crystal  symmetry  system  theory  remark  result  experiment
LiAg3Cl4  C2/m  ε_biax = +3% in the (001) plane  GGA-PBEsol  -  electron band mass 0.30 m₀  -
ZnGeO2  Cmc21  -  HSE06@PBE  -  computed bandgap 2.4 eV  -
Heusler AuCuZn2  -  -  GGA-PBE  -  mean atomic volume 15 Å^3/atom  volume 14.38 Å³/atom (diffraction)
ScGaMgO4  R3m  -  GGA-PBE  -  electron band mass 0.41 m₀  -
Sr2ScTaO6  P4/mmm  -  GGA-PBE  doubtful  electron band mass 0.44 m₀  -
D022 tantalum trialuminide  -  [001] axis strained uniaxially by -2%  PET-OMat-S (machine-learned potential)  -  elastic strain energy 4.707 meV/atom; σ_uniaxial (tensile > 0) -4.893 GPa  -
Mg3MnCr8O16  Cm  -  PBE+U  -  mean atomic volume 11 Å^3/atom  -
PdHgPb4  I422  -2% uniaxial strain along [001]  r²SCAN  -  unit cell dimension a 7.503 Å; cell parameter along the c axis 5.611 Å; mass per unit volume 11.94 g/cm³; average nearest-neighbor distance ⟨dNN⟩ 3.037 Å; shortest Pd–neighbor distance in the first coordination shell 2.805 Å; longest Pd bond length in the first coordination shell 3.153 Å  -
CuO (copper monoxide)  P42/mmc  -  LDA  -  density of electronic states g(E) within roughly 0.2 eV on either side of the Fermi level 0.531 states/eV per atom; ⟨vF⟩ 3.128 10⁵ m/s  -
Ga2Al2SbAs3  Fmm2  -  WC  -  directional harmonic mean hole mass ⟨1/mh*⟩⁻¹ 0.140 m₀  -
ScInN2  R-3m  -  GGA-PBEsol  -  mean atomic volume 12 Å^3/atom  -
Mg2ZnPd  Fm-3m  -  GGA-PBE  -  mass per unit volume 5.432 g/cm³; average nearest-neighbor distance ⟨dNN⟩ 2.797 Å; unit cell dimension a 6.459 Å; average distance from the Zn site to its 8 nearest neighbors 2.797 Å  -
Sn3Si3N8  R3  -  r²SCAN  doubtful  directional harmonic mean hole mass ⟨1/mh*⟩⁻¹ 1.746 m₀  -
BaSrZr2O6  P4/mmm  P4/mmm order with 67% unlike pairs  r2SCAN+rVV10  doubtful: the cells may differ in a second way, such as a distortion that only some of them made, so their differences needn't come from the stated change  computed bandgap 3.7 eV  -
GaAl3O6  R3  -  GGA-PBEsol  -  computed bandgap 4.5 eV  GaAl3O6 (alloy, R-3c): band gap 7.88 eV (film, XPS energy-loss onset)
Hf2Cd  I4/mmm  -  GGA-PBEsol  -  mass per unit volume 12.42 g/cm³; average nearest-neighbor distance ⟨dNN⟩ 3.036 Å; unit cell dimension a 3.047 Å; cell parameter along the c axis 13.52 Å; average distance from the Cd site to its 12 nearest neighbors 3.123 Å  a = 3.27, c = 11.88 Å (MoSi2 type)
ZnSn3O4  P4mm  at p = 1 GPa  rev-vdW-DF2  -  unit cell dimension a 3.859 Å; cell parameter along the c axis 9.113 Å; mass per unit volume 5.941 g/cm³; average nearest-neighbor distance ⟨dNN⟩ 2.153 Å; shortest O–neighbor distance in the first coordination shell 2.003 Å; longest O bond length in the first coordination shell 2.261 Å  -
B6N5P  Cm  ε_biax = +1% in the (010) plane  r²SCAN  -  mean atomic volume 7 Å^3/atom  -
InGaTe2  I4/mcm  at 4 GPa, starting from the I4/mcm structure  LDA  -  relative enthalpy ΔH vs. the I222 polymorph -50.34 meV/atom  -
SrSnSe3  P63/mmc  -  HSE03  -  computed bandgap 0.0 eV  -
InGaN2  Cm  -  LDA  -  computed bandgap 0.6 eV  In0.5Ga0.5N (alloy, wurtzite, P63mc): band gap 1.75 eV (film, 295 K, optical absorption)
Bi3SbS3Te3  R3m  -  LDA  -  electron band mass 0.34 m₀  -
Ga3AlN4  Pm  -  GGA-PBE  -  shortest Al–neighbor distance in the first coordination shell 1.906 Å; longest Al bond length in the first coordination shell 1.918 Å  -
SrMnBi2  I-4m2  -  r²SCAN  doubtful: the gap is so narrow that the bands may be crossed or inverted  computed lowest direct band-gap energy E_dir 0.372 eV  -